First-principles data

ZrPd2P2 in P-3m1
functional: SevenNet-0 (machine-learned potential)
bulk modulus: 150 GPa

triclinic Cu2InAlSe2S2 in P1, No. 1
functional: TASK
hole mass (harmonic mean over directions): 0.681 m_e

tetragonal Ni6Ga4MgAl in I4/mmm, No. 139
functional: MACE-MPA-0 (machine-learned potential)
lowest optical phonon at the zone centre (negative if imaginary): 71.49 cm⁻¹

IrGaS in Pmn21
functional: WC
calculated smallest direct gap: 0.923 eV

tetragonal ScCuOSe in P4/nmm, No. 129
functional: LAK
remark: doubtful: it includes the strain energy of another functional's geometry
energy of formation: -1.99 eV/atom

tetragonal AlB2P2As in I-4m2, No. 119
functional: TASK
remark: doubtful
mean electron mass: 0.31 m_e

monoclinic Si2STeSe2 in Cm, No. 8
functional: r2SCAN+D3(BJ)
remark: without LO-TO splitting
top optical phonon: 547 cm-1

Ru2IrNi in Pmm2
functional: GGA-PBEsol
density of states within about 0.2 eV of the Fermi level: 1.148 states/eV per atom
mean Fermi velocity: 3.560 10⁵ m/s
shear modulus (Hill average): 185.6 GPa
Young's modulus (Hill average): 468.4 GPa
Drude plasma energy (mean over directions): 6.300 eV
resistivity times mean free path, ρλ (mean over directions): 5.729 10⁻¹⁶ Ω m²

TiV3 in P4/nmm
functional: PET-MAD-S 1.6 (machine-learned potential)
lowest optical phonon at the zone centre (negative if imaginary): 51.91 cm⁻¹

Cd3HgZn3Se7 in R3m
functional: PET-MAD-S 1.6 (machine-learned potential)
volume: 26.3 Å³/atom

tetragonal BeHgZn2Te4 in I-4, No. 82
functional: DD-r2SCANH
calculated smallest direct gap: 2.084 eV

orthorhombic Na2BrCl in Cmmm, No. 65
functional: AM05
lowest optical phonon at the zone centre (negative if imaginary): 20.94 cm⁻¹
mean electronic relative permittivity: 2.110
long-wavelength refractive index (mean over directions): 1.453

monoclinic SrCaMgS3 in C2/c, No. 15
functional: r²SCAN
lowest optical phonon at the zone centre (negative if imaginary): -81.62 cm⁻¹

ZnGaAlS3O in P1
functional: MS-PBEl
remark: doubtful: it includes the strain energy of another functional's geometry
energy of mixing from ZnGaAlS4 and ZnGaAlO4 in the I-4 structure: 41.09 meV/atom

triclinic MgCd3HgO5 in P1, No. 1
functional: GGA-PBEsol
remark: doubtful: the cell and its end members may not have kept one structure
energy of mixing from MgCd4O5 and MgHg4O5 in the I-4 structure: -2.153 meV/atom

OsIn3 in P42/mnm
functional: HSE
elastic constant C33: 143.7 GPa
elastic constant C44: 76.95 GPa
Poisson's ratio (Hill average): 0.253
longitudinal speed of sound in a polycrystal: 4.422 km/s
transverse speed of sound in a polycrystal: 2.544 km/s
elastic Debye temperature: 297.5 K

tetragonal Rh4Ni in I4/m, No. 87
functional: HSE
remark: without LO-TO splitting
top optical phonon: 222 cm-1

tetragonal AlGaSe5 in I-4, No. 82, 0.5 GPa
functional: DFT-LDA
volume: 23.0 Å³/atom

Rb2CuAgZn2Se4 in C2/m
functional: r²SCAN
remark: doubtful
hole mass (harmonic mean over directions): 0.806 m_e

orthorhombic TaVGe in Imma, No. 74
functional: N12
calculated band gap: 0.00 eV

tetragonal Pt3Zn in I4/mmm, No. 139
functional: DFT-LDA
volume: 14.4 Å³/atom
measured: Pt3Zn (Pm-3m): volume 14.75 Å³/atom (diffraction)

rhombohedral HgIn2Se2 in R-3m, No. 166
functional: HSE
volume: 34.9 Å³/atom

tetragonal Sc2AlN3 in I4/mmm, No. 139, +2% (001) biaxial strain
functional: WC
calculated smallest direct gap: 0.381 eV

trigonal TiTaCSe2 in P3m1, No. 156
functional: BEEF-vdW
elastic constant C33: 18.22 GPa
elastic constant C44: 4.34 GPa
Poisson's ratio (Hill average): 0.226

rhombohedral Al4C3 in R-3m, No. 166, uniaxial strain ε = +1.2% along [11-20]
functional: TASK
calculated smallest direct gap: 2.677 eV

tetragonal SrIrNiP2 in I-4m2, No. 119, in the unit cell of CaIrNiP2
functional: GGA-PBEsol
resistivity from phonons at 300 K (in the basal plane): 66.25 μΩ cm
resistivity from phonons at 300 K (along c): 27.70 μΩ cm
electron-phonon coupling constant λ: 0.521
electrons' mean free path at 300 K: 4.656 nm

tetragonal GaAlN2 in P4/mmm, No. 123, -1% (100) biaxial strain
functional: HSE
calculated band gap: 2.67 eV

InGa3BAs5 in Cm
functional: r²SCAN
mean electron mass: 0.08 m_e

HgTe in Pnma
functional: r2SCAN+D4
calculated band gap: 0.49 eV
measured: HgTe (phase not stated): band gap 0.0 eV (zero-gap material)

hexagonal SrPd5 in P6/mmm, No. 191
functional: r2SCAN+rVV10+SOC
energy of formation: -0.36 eV/atom

orthorhombic MgHgTe2 in Amm2, No. 38
functional: HSE
volume: 34.9 Å³/atom

KLiZnTe2 in Cm
functional: r²SCAN
remark: doubtful
mean electronic relative permittivity: 5.468
long-wavelength refractive index (mean over directions): 2.338